Simulation summary

CdIn$_2$SiO$_6$ [R3] / DD-r2SCANH / computed minimum direct band gap: 4.288 eV
NaInSnF$_6$ [P312], +1% biaxial strain in the (0001) plane / DFT-HSE06 / computed minimum direct band gap: 4.646 eV / strain energy per atom: 0.512 meV atom⁻¹ / avg. in-plane stress (+ = tension): 0.432 GPa
Sn$_7$S$_2$Se$_2$Te$_3$ [R$\bar{3}$m], on the lattice of Pb7S2Se2Te3 / HSE12 / computed minimum direct band gap: 0.335 eV
Hg$_3$ZnSe$_4$ [R3m], -1% biaxial strain in the (11-20) plane / r2SCANh / computed minimum direct band gap: 0.213 eV / strain energy per atom: 1.524 meV atom⁻¹ / avg. in-plane stress (+ = tension): -0.869 GPa
Al2BP3 [I-4m2], +2.25% shear strain between [110] and [001] / DFT-HSE06 / computed minimum direct band gap: 1.877 eV
orthorhombic lead dichloride / DD-RSH-CAM / computed minimum direct band gap: 5.589 eV [experiment: band gap = 4.86 eV (probably a direct gap, at an unstated temperature, from optical spectra, on microcrystals embedded in NaCl)]
Ca4S3Se [P4/mmm], at 0.5 GPa / HISS / computed minimum direct band gap: 3.689 eV
HfSn$_2$O$_6$ [P$\bar{3}$1m], +2.4% uniaxial strain along [0001] / DFT-PBEsol / computed minimum direct band gap: 2.945 eV
CaMgO$_2$ (calcium magnesium dioxide) [Pmmn], +0.8% biaxial strain in the (001) plane / DD-RSH-CAM / computed minimum direct band gap: 7.471 eV
SiC$_2$O$_4$ [C2/c] / M11 / computed minimum direct band gap: 8.020 eV
In$_2$Al$_5$P$_3$As$_4$ [R3m], -3% uniaxial strain along [0001] / DFT-r2SCAN / computed minimum direct band gap: 1.967 eV
Li$_2$YRhO$_4$ [P2/m] / DFT-r2SCAN / computed minimum direct band gap: 1.674 eV
PtNiO$_4$ [P2/m] / r2SCAN+D3(BJ) / computed minimum direct band gap: 0.728 eV
BaPbTe$_2$ [R$\bar{3}$m] / B3PW91 / computed minimum direct band gap: 2.622 eV
Ga5Sb3Se3 [Pmm2], on the lattice of Al5Sb3Se3 / PBE0 / computed minimum direct band gap: 1.374 eV
Y3Sc2AlN6 [P3m1] / revPBE0 / computed minimum direct band gap: 2.498 eV
ScAlN$_2$ [P4/nmm], at 3 GPa / DFT-r2SCAN / computed minimum direct band gap: 0.610 eV
LiCaCoH$_6$ [F$\bar{4}$3m] / GW (G0W0 from HSE06) / computed minimum direct band gap: 4.509 eV
Al3PAsSb [P3m1] / B3PW91 / computed minimum direct band gap: 1.791 eV
GeBi$_2$S$_4$ [R$\bar{3}$m], at 1.5 GPa / r2SCAN+rVV10 / computed minimum direct band gap: 0.793 eV
MgNaN [Ama2] / DFT-HSE06 / computed minimum direct band gap: 0.440 eV
CdZn$_2$SeTe$_2$ [P2], +1.2% uniaxial strain along [010] / DD-PBE0 / computed minimum direct band gap: 0.903 eV
Ca$_3$Al$_2$Te$_6$ [R3], -2% biaxial strain in the (0001) plane / DFT-HSE06 / computed minimum direct band gap: 1.800 eV
TeO3 [R-3c], at 2 GPa / sX-LDA / computed minimum direct band gap: 2.911 eV